Calculated properties

With MACE-MPA-0 (machine-learned potential), we obtain for the sodium aluminum gallium oxide Na4AlGa3O8 (P1, triclinic) a Hill shear modulus of 36.15 GPa, a VRH Young's modulus of 93.38 GPa, a Poisson's ratio (Voigt–Reuss–Hill average) of 0.292, a longitudinal sound velocity v_l (polycrystalline) of 5.927 km/s, an aggregate shear-wave velocity V_S of 3.215 km/s and a Debye temperature derived from elastic moduli of 448.1 K. Calculations on RbInAs (C2/m) with MACE-MPA-0 (machine-learned potential) yield a formation energy from the elements of -0.40 eV per atom. Calculations on the potassium lanthanum iron chloride KLaFeCl6 (P312, trigonal) (on the lattice of KYFeCl6) with PBEsol+DMFT yield a calculated energy band gap of 2.78 eV. With SevenNet-l3i5 (machine-learned potential), we obtain for the ytterbium nickel palladium antimonide Yb2NiPdSb2 (P-4m2, tetragonal) a formation energy from the elements of -0.77 eV per atom. Calculations on ScCoBC (Pmc21, orthorhombic) with r²SCAN yield a mean density of states in a window of roughly ±0.4 eV centred on E_F of 0.561 states/eV per atom and an energy relative to the Pmm2 ordering of -45.82 meV/atom. Calculations on ordered Hf0.75Ti0.25Se2 (R-3m, rhombohedral) with HSE06+D3(BJ) (remark: doubtful: it includes the strain energy of another functional's geometry) yield a formation energy from the elements of -1.44 eV per atom. Calculations on BaPdZn3 (Pm-3m) with MACE-MPA-0 (machine-learned potential) yield a formation energy from the elements of -0.33 eV per atom. Calculations on α-O (C2/m) (-4.5% biaxial strain in the (100) plane, other dimensions held) with rVV10+SOC yield a maximum local spin moment of 0.809 μB and a largest single-atom μ_orb (magnitude) of 0.001 μB. With HSE06, we obtain for Sr2CoVO6 (Fm-3m) a D_calc of 5.859 g/cm3, an average nearest-neighbour interatomic distance of 2.031 Å, a lattice parameter along the a axis of 7.560 Å and an average of the 6 shortest interatomic distances from the V site of 1.865 Å. With MACE-MPA-0 (machine-learned potential), we obtain for CoRuAg16 intermetallic (C2/m, monoclinic) a cell volume per atom of 17.4 Å³/atom. With r²SCAN, we obtain for CdGa2S2Se2 (P1) (on the lattice of MnGa2S2Se2) a bulk elastic modulus of 48 GPa. Calculations on CdAl4P4Se (R3m, rhombohedral) with PBEsol yield a hole effective mass (harmonic mean over directions) of 0.426 m₀. With r2SCAN+D3(BJ), we obtain for MgAg2SiTe4 (I-42m, tetragonal) (remark: doubtful: it includes the strain energy of another functional's geometry) a formation energy from the elements of -0.30 eV per atom. With PET-OMat-S (machine-learned potential), we obtain for Hf3Sn intermetallic (Pm-3n, cubic) a bulk elastic modulus of 105 GPa. With PBEsol, we obtain for Co6BPb2 (P-62m, hexagonal) a formation energy from the elements of 0.28 eV per atom. With r2SCAN+D3(BJ), we obtain for ordered WSe0.5Te1.5 (Pm, monoclinic) a mean density of states in a window of roughly ±0.2 eV centred on E_F of 0.167 states/eV per atom. With PET-OMAD-S (machine-learned potential), we obtain for Zr6SiP2 (P-62m, hexagonal) a cell volume per atom of 18.5 Å³/atom. Calculations on LaY3Co2In2 intermetallic (Cm, monoclinic) (-1% biaxial strain in the (001) plane) with r²SCAN yield a lattice parameter along the a axis of 14.84 Å, a unit-cell parameter b of 3.687 Å, a c of 7.111 Å, a D_calc of 6.434 g/cm3, an average nearest-neighbour interatomic distance of 2.636 Å and a minimum distance from La to its nearest neighbors of 2.489 Å. With r²SCAN, we obtain for YbHOSe (P21/m, monoclinic) (remark: 4f levels left out) a calculated E_g (direct) of 3.271 eV. Calculations on Bi2TaPO8 (P2/c, monoclinic) with LC-ωPBE yield a calculated energy band gap of 10.29 eV. With MACE-MPA-0 (machine-learned potential), we obtain for NiAs-type PtSn (P63/mmc, hexagonal) an elastic modulus C44 of 44.07 GPa, a Poisson's ratio (Voigt–Reuss–Hill average) of 0.359, a longitudinal sound velocity v_l (polycrystalline) of 3.734 km/s, an aggregate shear-wave velocity V_S of 1.749 km/s and a Debye temperature derived from elastic moduli of 212.7 K. With HSE06, we obtain for the sodium zinc manganese chloride Na2ZnMnCl6 (R3, rhombohedral) (on the lattice of Na2CdMnCl6) a calculated energy band gap of 3.97 eV. Calculations on NaCl-type GaTe with PBEsol yield a cell volume per atom of 24.3 Å³/atom. In experiments on GaTe (C2/m), the volume is 29.94 Å³/atom (diffraction). With vdW-DF-cx, we obtain for C4H10N2S4 (P21/c, monoclinic) (at 2 GPa) a cell volume per atom of 10.7 Å³/atom. Calculations on the lead hafnium oxide PbHfO3 (P4mm, tetragonal) with r²SCAN yield a lattice parameter along the a axis of 4.111 Å. Calculations on the tungsten molybdenum titanium selenide WMo2TiSe8 (P3m1, trigonal) with r²SCAN yield a mean density of states in a window of roughly ±0.4 eV centred on E_F of 0.147 states/eV per atom. With r2SCANh, we obtain for Al3BAs3Sb (Amm2, orthorhombic) (-3% uniaxial strain along [001], other dimensions held) a calculated E_g (direct) of 1.480 eV. With MS-PBEl, we obtain for Ti3Pb intermetallic (I4/mmm, tetragonal) a mean density of states in a window of roughly ±0.2 eV centred on E_F of 1.162 states/eV per atom and an average band velocity magnitude at E_F of 2.392 10⁵ m/s. Calculations on Sb4TeSe3I4 (P3m1, trigonal) with rVV10 yield a m_e* of 1.14 m₀. With r2SCAN+rVV10, we obtain for the titanium zirconium molybdenum sulfide Ti2ZrMoS8 (P2/m, monoclinic) (-0.75% uniaxial strain along [100]) a magnetization M of 0.15 Bohr magnetons per atom. With PBEsol, we obtain for CaMgC2N4 (R-3m, rhombohedral) a D_calc of 2.392 g/cm3, an average nearest-neighbour interatomic distance of 1.506 Å, a lattice parameter along the a axis of 3.452 Å, a c of 29.15 Å and an average of the 6 shortest interatomic distances from the Ca site of 2.384 Å. With r²SCAN, we obtain for the magnesium niobium oxide Mg2Nb2O7 (C2/m, monoclinic) a cell volume per atom of 13.4 Å³/atom.